Simulation summary

ordered In0.5Ga0.5Se0.5Te0.5 in R3m, no. 160, 2D sheet, number of layers: 2 | DFT-LDA | computed Eg: 0.19 eV
SnSiGeO6 in P1, no. 1 | rSCAN | computed Eg: 3.68 eV
SnGe2Se3 in Cm, (010) surface, 4.0 Å film | HSEsol | computed Eg: 1.57 eV
Cu2Sb in P4/nmm | r2SCAN meta-GGA | computed Eg: 0.00 eV [experiment: band gap 0 eV (a metal, no gap)]
ordered LiTa0.5Nb0.5O3 in R3, no. 146 | DFT (PBE) | computed Eg: 3.51 eV
ordered Si0.5Ge2.5N4 in I-4, no. 82 | HSEsol | computed Eg: 3.70 eV
HfMoN2 in Pnnm, no. 58, (100) surface plane, 5.0 Å thick layer | DFT-LDA | computed Eg: 0.00 eV
CaBe2As2 in P-3m1, no. 164, (11-20) surface plane, 11.4 Å thick layer | HSE06 hybrid DFT | computed Eg: 1.65 eV
NbSeTe in P-3m1, no. 164, 2D sheet, number of layers: 5 | PBE+rVV10L | computed Eg: 0.00 eV
BaSrTiO4 in I4mm, no. 107, (100) surface plane, 3.9 Å thick layer | DFT (PBEsol) | computed Eg: 2.89 eV
CdInAlO4 in R3m, no. 160 | HSE06 hybrid DFT | computed Eg: 2.63 eV
PbSb2O6-type CaSb2O6, (11-20) surface plane, 7.9 Å thick layer | HSE06@PBE | computed Eg: 3.43 eV [experiment: bulk CaSb2O6 (layered structure, P-31m): band gap 3.6 eV]